Computed values

Task: estimate the r²SCAN+rVV10 result for monoclinic NaInSBr2 in C2/c.
Answer: mean atomic volume 29.1 Å³/atom

Task: estimate the r²SCAN result for tetragonal AlTi4N5 in P4/nmm.
Answer: mean atomic volume 9.3 Å³/atom

Q: What does r²SCAN+rVV10 give for tetragonal K2ZnTiSe4 in I-4?
A: The mean atomic volume is 29.1 Å³/atom.

Task: estimate the r²SCAN result for monoclinic Ho3BiO3 in C2/m.
Answer: mean atomic volume 18.4 Å³/atom

Task: estimate the r²SCAN+rVV10 result for hexagonal BaAuSb in P63/mmc.
Answer: mean atomic volume 30.7 Å³/atom
Experimentally, it has a volume of 30.26 Å³/atom (293 K, diffraction).

Q: What does r²SCAN+rVV10 give for triclinic NaNbBr3Cl5 in P1?
A: The mean atomic volume is 28.1 Å³/atom.

Q: What does r²SCAN+D3 give for orthorhombic BeCH4I2 in Ama2?
A: The mean atomic volume is 19.1 Å³/atom.

Q: What does r²SCAN give for monoclinic CaPO3F in C2/m?
A: The mean atomic volume is 13.1 Å³/atom.

Task: estimate the r²SCAN result for hexagonal ZrBe5 in P6/mmm.
Answer: mean atomic volume 10.4 Å³/atom

Task: estimate the PBE result for rhombohedral Li2Mg2In in R-3m.
Answer: mean atomic volume 20.6 Å³/atom

Q: What does HSE06+D3 give for orthorhombic ScHIBr in Cmc21?
A: The mean atomic volume is 20.4 Å³/atom.

Q: What does r²SCAN give for orthorhombic Li4PdH4 in Cmcm?
A: The mean atomic volume is 9.2 Å³/atom.

Q: What does PBEsol give for hexagonal ZrP in P63/mmc?
A: The mean atomic volume is 18.1 Å³/atom.
Measurements on ZrP (Fm-3m) find a volume of 18.30 Å³/atom (diffraction).

Q: What does r²SCAN give for trigonal ZrCu2P2 in P-3m1?
A: The mean atomic volume is 15.4 Å³/atom.

Q: What does r²SCAN+rVV10 give for tetragonal NdAuSb2 in P4/nmm?
A: The mean atomic volume is 25.1 Å³/atom.

Q: What does r²SCAN give for rhombohedral AuGa8 in R-3m?
A: The mean atomic volume is 18.5 Å³/atom.